First-principles data

LiSr2AuO4 (space group #123) by optB86b-vdW => formation energy -2.1 eV/atom
SnMoS3Te (space group #156), under 4 GPa by HSEsol => calculated band gap 0.0 eV
ScHf3Ta2 (space group #189) by HSE (remark: doubtful: it includes the strain energy of another functional's geometry) => formation energy 0.1 eV/atom
Lu2S (space group #129) by GGA-PBEsol => resistivity times mean free path, ρλ (in the basal plane) 23.77 10⁻¹⁶ Ω m², resistivity times mean free path, ρλ (along c) 23.07 10⁻¹⁶ Ω m², Poisson's ratio (Hill average) 0.245, longitudinal speed of sound in a polycrystal 3.848 km/s, transverse speed of sound in a polycrystal 2.236 km/s, elastic Debye temperature 261.9 K
Be4Se3O (space group #215), +2% axial strain in the [110] direction by N12 (remark: without LO-TO splitting) => highest zone-center phonon 667 cm-1
CsClF6 (space group #166), +2% axial strain in the [11-20] direction by GGA-PBEsol (remark: doubtful: two programs disagree under PBEsol) => volume 18 Å³/atom
Co2Fe3 (space group #12), +2.4% biaxial (001) strain at constant perpendicular cell length by MEAM (force field) => energy relative to the unstrained cell 19.00 meV/atom, mean in-plane stress, positive in tension 10.31 GPa
Sc3Bi2 (space group #166) by r2SCAN+rVV10 => calculated band gap 0.0 eV
MnTe (space group Cmc21), +2.4% uniaxial strain along [100] by GGA-PBEsol => lattice constant a 4.485 Å, lattice constant b 7.288 Å, lattice constant c 7.129 Å, density 5.204 g/cm³, mean distance to the nearest neighbour 2.658 Å, shortest distance from Te to its first shell of neighbours 2.658 Å [measured: unstrained MnTe (hexagonal, P63/mmc): density 6 g/cm³ (298 K)]
palladium diselenide (PdSe2) (space group #14) by vdW-DF3-opt2 => volume 22 Å³/atom [measured: PdSe2 (Pbca): volume 21.20 Å³/atom (diffraction)]
MgBi2ZrO6 (space group #148) by r²SCAN => density 7.633 g/cm³, mean distance to the nearest neighbour 2.161 Å, lattice constant a 5.754 Å, lattice constant c 14.33 Å, mean distance from the Mg site to its 6 nearest neighbours 2.125 Å
CsKH2I4 (space group I422) by HSE06+BSE => binding energy of the lowest direct exciton 0.667 eV, energy of the lowest bright exciton 4.071 eV, refractive index at 589 nm with excitons 2.080
SrZn3Al (space group #107) by r2SCAN+rVV10 => volume 20 Å³/atom
HgV2O6 (space group C2/m) by GGA-PBEsol (remark: doubtful) => hole mass (harmonic mean over directions) 3.993 m_e
Ca2OSe (space group #122) by r²SCAN (remark: without LO-TO splitting) => highest zone-center phonon 431 cm-1
Mg3ZnGa2Al3 (space group #189) by r²SCAN => density 3.699 g/cm³, mean distance to the nearest neighbour 2.663 Å, lattice constant a 6.815 Å, mean distance from the Zn site to its 9 nearest neighbours 2.663 Å
NaMgBN2 (space group #119) by TM => volume 15 Å³/atom
Nb2MoAl (space group #131) by GGA-PBEsol => density 7.885 g/cm³, mean distance to the nearest neighbour 2.582 Å, lattice constant a 5.056 Å, lattice constant c 5.086 Å, mean distance from the Nb site to its 14 nearest neighbours 2.947 Å
MgCdSi2P4 (space group #82), +1.2% (001) biaxial strain by r²SCAN (remark: without LO-TO splitting) => highest zone-center phonon 477 cm-1
SnNBr (space group #129) by r²SCAN => volume 21 Å³/atom
La2YSn (space group #123) by PET-OMAD-S (machine-learned potential) => shear modulus (Hill average) 27.66 GPa, Young's modulus (Hill average) 69.89 GPa, elastic constant C11 76.96 GPa, elastic constant C12 29.40 GPa, elastic constant C13 37.31 GPa, elastic constant C33 82.36 GPa
ScZrZn2 (space group #225) by MACE-MPA-0 (machine-learned potential) => volume 18 Å³/atom
Y3CuAl3Sn2 (space group #189) by optB88-vdW => volume 22 Å³/atom
IrCo4 (space group #166) by PET-OMat-S (machine-learned potential) => shear modulus (Hill average) 112.6 GPa, Young's modulus (Hill average) 285.8 GPa, elastic constant C11 407.7 GPa, elastic constant C12 134.8 GPa, elastic constant C13 100.0 GPa, elastic constant C33 377.8 GPa
CoPtSi4 (space group #123), under 6 GPa by GGA-PBEsol => resistivity at 300 K 13 μΩ cm
CaPbMo2O8 (space group #82) by PBEsol+U => electron effective mass 2.02 m_e
Si3Ge7 (space group #160), +2% (0001) biaxial strain by GAM => energy relative to the unstrained cell 8.277 meV/atom, mean in-plane stress, positive in tension 3.058 GPa
GaSc2Al2N5 (space group C2) by DFT-LDA (remark: doubtful) => hole mass (harmonic mean over directions) 2.833 m_e
In2Ga3Sb5 (space group #160) by PET-OMAD-S (machine-learned potential) => bulk modulus 45 GPa
Li2LaBiTe4 (space group P2/m) by HSE => lowest optical phonon at the zone centre (negative if imaginary) -31.09 cm⁻¹
KGdTe2 (space group #166), +1.6% axial strain in the [0001] direction by HSE => volume 37 Å³/atom [measured: unstrained KGdTe2 (R-3m): volume 35.66 Å³/atom (diffraction)]
Cd5Se3Te2 (space group R3m), +1.5% uniaxial strain along [0001] by N12 => energy relative to the unstrained cell 1.055 meV/atom, uniaxial stress, positive in tension 0.865 GPa